First-principles data

* YSc6N7 (space group C2/m), +2% biaxial strain in the (010) plane: DFT-PBE atomic volume 12 Å^3/atom
* La2LuAlO6 (space group R-3): DFT-PBE formation energy -3.4 eV per atom
* HfV3O8 (space group Immm): DFT-PBE formation energy -2.6 eV per atom
* YScGa4N6 (space group No. 8), +1.6% (100) biaxial strain: DFT (r2SCAN) a-axis lattice constant 5.729 angstrom, b lattice parameter 10.28 angstrom, c 5.306 angstrom, density ρ 5.282 g/cc, average nearest-neighbour interatomic distance 1.996 angstrom, minimum first-shell coordination distance d_min of Sc 2.127 angstrom
* Ca3La3Sn2 (space group No. 47): SCAN DOS within ~0.2 eV of EF 0.890 states/eV per atom
* TaVN2 (space group No. 174), uniaxial strain ∥ [0001]: +0.75%: DFT-PBE (remark: doubtful) DOS within ~0.4 eV of EF 0.259 states/eV per atom
* LiV2O4 (space group No. 74): PBE+U formation energy -2.5 eV per atom
* CdSnPBi (space group R3m): DFT-PBE density ρ 6.058 g/cc, average nearest-neighbour interatomic distance 2.646 angstrom, a-axis lattice constant 4.472 angstrom, c 22.37 angstrom, mean distance between the phosphorus site and the 4 closest atoms 2.583 angstrom
* ZrSnS2Se2, sheet, +1% uniaxial strain along a shortest lattice vector: optB88-vdW (remark: doubtful: this method may have relaxed the cell to another structure than the given one) strain-induced change in total energy 0.335 meV per atom
* magnesite (magnesium carbonate), +3% (0001) biaxial strain: DFT-PBE strain-induced change in total energy 13.15 meV per atom, mean in-plane stress σ∥ (positive = tensile) 7.350 GPa
* ordered FeGe1.5Si0.5 (space group No. 42): DFT-PBEsol net magnetic moment μ 0.0 Bohr magnetons per atom
* tantala (space group No. 65), uniaxial strain ∥ [010]: -2%: DFT-PBE a-axis lattice constant 3.914 angstrom, b lattice parameter 12.88 angstrom, c 3.891 angstrom, density ρ 7.477 g/cc, average nearest-neighbour interatomic distance 1.944 angstrom, minimum first-shell coordination distance d_min of O 1.899 angstrom; vs measured: unstrained Ta2O5 (phase not stated): density = 8.2 g/cm³ (printed as specific gravity)
* HfNb3O8 (space group Cmmm): MACE-MPA-0 (machine-learned potential) formation energy -2.8 eV per atom
* Ti3V2Ge3 (space group No. 193), uniaxial strain ∥ [0001]: +1.6%: PBE+D2 DOS within ~0.4 eV of EF 0.764 states/eV per atom
* titanium orthosilicate (space group No. 216): DFT-PBE (remark: doubtful: it includes the strain energy of another functional's geometry) formation energy -2.8 eV per atom
* PdNi3Si4 (space group Pm), +1.5% biaxial strain in the (001) plane: DFT-PBEsol DOS within ~0.2 eV of EF 0.257 states/eV per atom, strain-induced change in total energy 4.968 meV per atom, mean in-plane stress σ∥ (positive = tensile) 4.248 GPa
* WSbCl (space group P-6m2): rSCAN DOS within ~0.2 eV of EF 0.622 states/eV per atom
* 3C-silicon carbide, uniaxial strain ∥ [110]: +2%: DFT-PBEsol (remark: without LO-TO splitting) ω_max(Γ) 786 cm⁻¹; vs measured: unstrained SiC (3C (zinc blende), F-43m): highest zone-centre phonon = 797.5 cm⁻¹ (292 K, FTIR reflectance)
* Ga2NP (space group No. 160), external pressure of 12 GPa: DFT-PBE a-axis lattice constant 3.436 angstrom, c 17.21 angstrom, density ρ 5.221 g/cc, average nearest-neighbour interatomic distance 2.033 angstrom, minimum first-shell coordination distance d_min of P 2.216 angstrom, longest P–X distance (X = first-shell neighbor) 2.292 angstrom
* SbPbPO6 (space group No. 149): DFT-PBE hole eff. mass (directional harmonic avg.) 0.679 m0, Hill-averaged shear modulus GH 50.22 GPa, VRH-averaged elastic modulus E 130.4 GPa, C11 241.4 GPa, C12 113.3 GPa
* Sn5STe4 (space group I4/mmm), -0.75% uniaxial strain along [001]: DFT-PBE a-axis lattice constant 4.468 angstrom, c 31.26 angstrom, density ρ 6.045 g/cc, average nearest-neighbour interatomic distance 3.051 angstrom, minimum first-shell coordination distance d_min of Te 3.116 angstrom, longest Te–X distance (X = first-shell neighbor) 3.310 angstrom
* VHfSi2 (space group No. 11): DFT-PBEsol density ρ 7.968 g/cc, average nearest-neighbour interatomic distance 2.484 angstrom, a-axis lattice constant 5.015 angstrom, b lattice parameter 3.675 angstrom, c 6.467 angstrom, lattice angle β of the conventional cell 92.68 deg
* TlGaS2 (space group P3m1): SCAN (remark: doubtful: it includes the strain energy of another functional's geometry) formation energy -0.5 eV per atom
* cubic perovskite PTO: B3LYP calculated smallest direct gap 3.050 eV
* sodium arsenide (space group No. 194): SevenNet-0 (machine-learned potential) (remark: without LO-TO splitting) ω_max(Γ) 189 cm⁻¹
* ordered Ga0.5Al0.5 (space group No. 8), [001]–[010] shear strain: +2.25%: DFT (r2SCAN) DOS within ~0.2 eV of EF 0.362 states/eV per atom
* ordered Hf0.25Zr0.75S2 (space group No. 121): SevenNet-0+D3(BJ) (machine-learned potential) bulk modulus B 85 GPa
* In2PSb (space group P-4m2), at 3 GPa: DFT (r2SCAN) atomic volume 29 Å^3/atom
* Hg2Re2O7 (space group No. 227): DFT-PBEsol net magnetic moment μ 0.1 Bohr magnetons per atom
* Li3AlAs2Mo2O14 (space group No. 2): DFT-PBE longest Li–X distance (X = first-shell neighbor) 2.339 angstrom
* AuPbO2 (space group No. 194), uniaxial strain ∥ [0001]: +0.8%: DFT-PBEsol atomic volume 18 Å^3/atom
* MgCdSe2 (space group R3m), -1% biaxial strain in the (10-10) plane: RPBE atomic volume 29 Å^3/atom